compound; symmetry; case; theory; remark; result; lab value
Cu₄GeMg₂S₈Si; Pm; -; HISS; -; calculated E_g 3.17 eV; -
TaNbSi2C4; P3m1; -; r2SCAN; -; enthalpy of formation -0.08 eV/atom; -
As₄HfZr₂; I4̄2d; -; mBEEF; -; calculated E_g 0.00 eV; -
PdSeTe; P3m1; -; rev-vdW-DF2; -; volume per atom 22.9 A^3/atom; -
InGa3AlAs2Sb3; Cm; at 6 GPa; HSE06; without LO-TO splitting; highest-frequency Γ mode without LO–TO splitting 365 1/cm; -
GeSi₅Sn₂; P3m1; -; PET-OMat-S (machine-learned potential); without LO-TO splitting; highest-frequency Γ mode without LO–TO splitting 443 1/cm; -
AlGa₆O₁₂Sc; R3̄; -; PBEsol; -; "polycrystalline transverse sound velocity 3.625 km/s; Θ_D (elastic) 561.0 K"; -
FrNbS₄Tl₂; I4̄2m; -; rev-vdW-DF2; -; harmonic mean of the directional hole effective masses 0.714 m0; -
InN₆Sc₂Y₃; P3m1; -; PBEsol; -; volume per atom 12.9 A^3/atom; -
HgO₂Rb₂; I4/mmm; -; PBEsol; -; "cell parameter a 4.118 Å; lattice constant c 14.20 Å; density 5.564 g/cc; mean nearest-neighbor separation 2.287 Å; distance from rubidium to the closest atom in its first coordination shell 2.748 Å; largest Rb–ligand distance in the first coordination shell 2.939 Å"; a = 4.139, c = 14.239 Å (diffraction)
GeMgO₅Zn₃; Imm2; using the MgCdZn₃O₅ cell parameters; HSE06; -; calculated lowest direct bandgap 1.847 eV; -
Pd₃Si₂Zr; P6/mmm; -; PET-OMat-S (machine-learned potential); -; volume per atom 16.3 A^3/atom; -
BaN₂Ti; P4/nmm; -; optPBE-vdW; without LO-TO splitting; highest-frequency Γ mode without LO–TO splitting 768 1/cm; -
Ba₂O₆SnZr; Fm3̄m; P = 1.5 GPa; r2SCAN; -; "lowest ω_opt(Γ) (< 0 if imaginary) 80.32 1/cm; mean clamped-ion dielectric constant 4.270; mean long-wavelength refractive index 2.066; linear birefringence (e-ray index minus o-ray index) 0.000"; -
GaNbO₄ (gallium orthoniobate); I4̄; -; r2SCAN; doubtful; electron effective mass m* 0.81 m0; -
CdMgSSe; Cc; -; r2SCAN; -; volume per atom 25.7 A^3/atom; -
MgPd₂Sr; R3̄m; -; PBEsol; -; Θ_D (elastic) 244.8 K; -
N₅Nb₂TaTi₂; P3m1; -; HSE06; -; density of states within about 0.2 eV of the Fermi energy 0.352 states/eV per atom; -
Al₄Bi₃Sb; P4̄3m; -; PET-OMAD-S (machine-learned potential); -; bulk modulus 39 GPa; -
AlIrTiZn; F4̄3m; -; r2SCAN; -; volume per atom 14.3 A^3/atom; -
NbN (niobium(III) nitride); Cm; -; PBEsol; -; calculated E_g 0.00 eV; NbN (δ, cubic, Fm-3m): band gap = 0 eV (a metal, no gap)
Bi₂Cs₂MgSr; P4̄m2; -; HSE06; -; lowest ω_opt(Γ) (< 0 if imaginary) 38.91 1/cm; -
AgIrSi₂Zn₄; P6̄m2; -; LDA; -; density of states within about 0.2 eV of the Fermi energy 0.293 states/eV per atom; -
AgF₆Na; R3̄; -; M05-2X; -; calculated lowest direct bandgap 7.290 eV; -